Task: estimate the r2SCAN result for Pd3AuGa4 (space group #146).
Answer: volume 15 Å³ per atom

Q: What does r2SCAN give for N_{i} in LaMg6Ga2 (space group #123) (remark: sensitive to the k-mesh)?
A: The binding energy of one added N atom is 1.46 eV.

Task: estimate the r2SCAN result for Nb3Ir (space group #223).
Answer: formation energy -0.5 eV per atom

Q: What does r2SCAN+U give for Sr16V7SiO32 (space group #2)?
A: The density is 5.21 g/cm³ and the energy above competing phases is 25 meV/atom.

Q: What does r2SCAN+rVV10 give for AgGaTeSe (space group I212121)?
A: The density is 5.85 g/cm³, the energy above competing phases is 14 meV/atom and the cohesive energy is 3.23 eV/atom.

Task: estimate the r2SCAN result for YZrIn6 (space group #123).
Answer: volume 23 Å³ per atom

Q: What does r2SCAN give for a (0 1 0)-oriented surface of W3Cr5 (space group #38)?
A: The surface energy is 3.0 J/m².

Q: What does PBEsol give for ThRu3Si2 (space group #191)?
A: The volume is 16 Å³ per atom.

Q: What does r2SCAN give for a (1 0 0)-oriented surface of NaCl-type TbP?
A: The surface energy is 0.8 J/m².

Task: estimate the HSE06, as a correction to r2SCAN result for a (2 1 1)-oriented surface of Y2Mn2O7 (space group #227) (remark: a learned potential puts a cut that couldn't be used 0.44 J/m² lower).
Answer: electron affinity by HSE06 3.99 eV and ionisation energy by HSE06 6.69 eV

Task: estimate the the study of a defect in HSE06 (in r2SCAN+rVV10's lattice) result for Os_{Ga} in GaAlSe3 (space group #9).
Answer: defect's donor level by HSE06, below the conduction-band bottom 1.55 eV, defect's acceptor level by HSE06, above the valence-band top 1.71 eV and defect's deepest level by HSE06, from the nearer band edge 0.98 eV

In the lab, RbN3 (I4/mcm) shows a bulk modulus of 18.4 GPa (295 K, in-situ high-pressure X-ray diffraction).
Q: What does r2SCAN give for α-RbN3?
A: The bulk modulus is 21 GPa.